DFT results

[CHGNet 0.3.0 (machine-learned potential)] WNa₂O₄ in Fd3̄m, uniaxial [111] strain of -4.5%: mean atomic volume = 14.1 Å³ per atom; vs experimental value: unstrained WNa2O4 (Fd-3m): volume = 13.59 Å³/atom (298 K, diffraction)
[DFT-r2SCAN] Ga2SeTe2, sheet: vacuum work function = 5.32 eV